ordered AlAs0.5Sb0.5 in F-43m by MACE-MPA-0 (machine-learned potential) => atomic volume 26.4 A^3/atom
In3P2As in C222 by PBE => atomic volume 27.3 A^3/atom
BaNb3O6 in R3m, uniaxial [0001] strain of -1% by PBEsol => atomic volume 12.1 A^3/atom; vs expt.: unstrained BaNb3O6 (R3m): volume = 13.19 Å³/atom (diffraction)
Nb4TiC2N3 in P-6m2 by PBE => atomic volume 11.0 A^3/atom
chalcopyrite CdGeAs2, (001) plane strained biaxially by +1.5% by MACE-MPA-0 (machine-learned potential) => atomic volume 26.5 A^3/atom
ZrTi2SnO8 in Imm2 by PBE => atomic volume 11.8 A^3/atom
TiMoCoAl in Pmmm, (010) plane strained biaxially by -3% by PBE => atomic volume 13.6 A^3/atom
NbAs in P63mc by PBE => atomic volume 20.9 A^3/atom; vs expt.: NbAs (I41md): volume = 17.39 Å³/atom (diffraction)
ordered Ga0.75Al0.25As0.75Sb0.25 in Cm by GFN1-xTB (tight binding) => atomic volume 24.5 A^3/atom
Ba2TiRuO6 in P4/mmm, (001) plane strained biaxially by -1% by PET-OMat-S (machine-learned potential) => atomic volume 13.0 A^3/atom
SiO2 in P41212, at a pressure of 4 GPa by non-SCC DFTB (tight binding) => atomic volume 10.9 A^3/atom; vs expt.: SiO2 (P41212) at ambient pressure: volume = 14.11 Å³/atom (10 K, diffraction)
NiCu in Amm2 by PBEsol => atomic volume 10.8 A^3/atom
rutile CrO2 in P42/mnm, uniaxial [001] strain of +0.5% by PBEsol => atomic volume 9.3 A^3/atom; vs expt.: unstrained CrO2 (P42/mnm): volume = 9.50 Å³/atom (diffraction)
Cd2AlO4 in Fd-3m by PET-OMat-S (machine-learned potential) => atomic volume 12.9 A^3/atom
Ti2HfCN2 in P3m1, +1% biaxial strain in the (0001) plane by SevenNet-l3i5 (machine-learned potential) => atomic volume 10.7 A^3/atom
InSb3SeTe5 in Pm by PBE+D3(BJ) => atomic volume 30.0 A^3/atom
InAl2As3 in P3m1, (0001) plane strained biaxially by -3% by revPBE+D3(BJ) => atomic volume 23.5 A^3/atom
HfZr2N3 in P2/m, -1.5% biaxial strain in the (001) plane by SevenNet-0 (machine-learned potential) => atomic volume 11.9 A^3/atom
V2Nb3Ta2C7 in R3m, uniaxial [0001] strain of -2% by PBEsol => atomic volume 10.3 A^3/atom
Ti7IrSi8 in Pm, -0.5% biaxial strain in the (001) plane by MACE-MPA-0 (machine-learned potential) => atomic volume 14.4 A^3/atom
Heusler Ni2MnGe, at a pressure of 3 GPa by PBEsol => atomic volume 11.5 A^3/atom
In3GaAl2Sb6 in P3m1, -1% biaxial strain in the (11-20) plane by PET-OMat-S (machine-learned potential) => atomic volume 32.8 A^3/atom
La3Ni2Ga9 in Immm by PBE => atomic volume 19.5 A^3/atom
V in Im-3m by PBEsol => atomic volume 13.0 A^3/atom; vs expt.: volume = 13.88 Å³/atom (diffraction)
Co2TiAg in Pmm2 by PBEsol => atomic volume 13.1 A^3/atom
ZrTi2O6 in C2 by MACE-MPA-0 (machine-learned potential) => atomic volume 21.0 A^3/atom
Ta2O5 in I4/mmm, at a pressure of 7.5 GPa by PBE => atomic volume 17.9 A^3/atom; vs expt.: Ta2O5 (Pmmm) at ambient pressure: volume = 12.73 Å³/atom (diffraction)
h-BN by GFN1-xTB (tight binding) => atomic volume 9.2 A^3/atom; vs expt.: volume = 9.04 Å³/atom (diffraction)
alpha-CuInSe2 by r2SCAN => atomic volume 24.6 A^3/atom; vs expt.: volume = 24.29 Å³/atom (diffraction)
rutile TaO2, at a pressure of 6 GPa by MACE-MPA-0 (machine-learned potential) => atomic volume 11.7 A^3/atom; vs expt.: TaO2 (I41/a) at ambient pressure: volume = 11.31 Å³/atom (diffraction)
NbTi3O8 in C2/m by revPBE => atomic volume 11.2 A^3/atom
21R-SiC in R3m, -0.8% biaxial strain in the (0001) plane by PET-MAD-S 1.6 (machine-learned potential) => atomic volume 10.2 A^3/atom; vs expt.: unstrained SiC (P3m1): volume = 10.34 Å³/atom (diffraction)